DFT results

CrZrTaC3 (space group Imm2), (010) surface, 4.5 Å film by r²SCAN -> electronic DOS in a window of about ±0.2 eV centered on the Fermi energy 0.316 states/eV per atom, spin polarisation near the Fermi level 38.15 %, largest on-site spin moment 2.484 μB
chalcopyrite zinc tin nitride (space group I-42d, No. 122), (110)-oriented surface, 5.0 Å thick by HSE12 -> computed lowest direct band-gap energy E_dir 1.891 eV
Fe2CoPd3 (space group P4/mmm, No. 123), (110)-oriented surface, 11.2 Å thick by r²SCAN -> electronic DOS in a window of about ±0.2 eV centered on the Fermi energy 0.730 states/eV per atom, spin polarisation near the Fermi level -70.48 %, largest on-site spin moment 3.410 μB
Cd3ZnSTe3 (space group Amm2, No. 38) by HSE -> electron effective mass m* 0.13 m_e
Cd6S4SeTe (space group R3, No. 146), point defect Al_Cd (next to 3 S and 1 Se), 1/12 substitution by rMS-RPBEl -> energy of substitution 0.4 eV
Ta6NbWC8 (space group Immm), neutral Nb-on-Ta antisite (site 2 of 3), 32-atom cell, from the pure elements by LDA (remark: doubtful: it includes the strain energy of another functional's geometry) -> E_f 0.1 eV
Sn4Sb3Te (space group Cmmm, No. 65) by SOGGA11 -> electronic DOS in a window of about ±0.4 eV centered on the Fermi energy 0.463 states/eV per atom
dilithium cuprate (Li2CuO2) (space group C2/m, No. 12) by r²SCAN+D4 -> largest on-site spin moment 0.637 μB; vs measured: Li2CuO2 (orthorhombic Immm): ordered moment = 0.96 μB (for Cu, powder neutron diffraction)
Ca3CoMnO6 (space group R-3c), neutral Co-on-Mn antisite, 44-atom cell by r²SCAN -> average outward displacement of the defect's nearest neighbors 0.013 Å, greatest distance moved by any host atom 0.054 Å
Ge2Te3 (space group R-3m, No. 166) by LDA -> volume 26 Å³/atom
ordered AgCl0.5Br0.5 (space group Fmm2, No. 42), (100)-oriented surface, 11.2 Å thick by HSE -> computed band-gap energy 3.0 eV
Y3PBi2 (space group P-3m1, No. 164), neutral point defect V_Y (next to 3 Bi and 3 P), supercell size: 24 atoms, reference: pure elements by PET-MAD-S 1.6 (machine-learned potential) -> E_f 4.4 eV
kotoite-type Co3B2O6, point defect Fe_Co (site 1 of 2), 1/12 substitution by PBEsol+DMFT (remark: not the ground state) -> largest persistent d-electron local moment in the paramagnet 3.864 μB, maximum short-time (τ = 0) d-shell moment 3.884 μB
Ca6Mg2N (space group Fm-3m, No. 225) by GGA-PBEsol -> electronic DOS in a window of about ±0.2 eV centered on the Fermi energy 0.888 states/eV per atom, G_Hill 13.80 GPa, isotropic Young's modulus in the Voigt–Reuss–Hill (VRH) scheme 35.66 GPa, elastic stiffness c11 37.06 GPa, elastic stiffness c12 24.45 GPa, elastic stiffness c44 23.13 GPa
CaBi2O4 (space group C2/m, No. 12), (110)-oriented surface, 13.3 Å thick by r²SCAN+D3(BJ)-ATM -> ionisation energy 5.9 eV
Co3RhAs4P4 (space group P1, No. 1) by AM05 (remark: doubtful: it includes the strain energy of another functional's geometry) -> E_form -0.5 eV per atom